Sc5Pd4Si6 (Immm): theory against experiment

Volume
- calculated, r2SCAN+rVV10: 16.47 Å³/atom
- calculated, r²SCAN: 16.6 Å³/atom
- calculated, PBE: 16.79 Å³/atom
- lab: 16.50 Å³/atom (293 K, diffraction)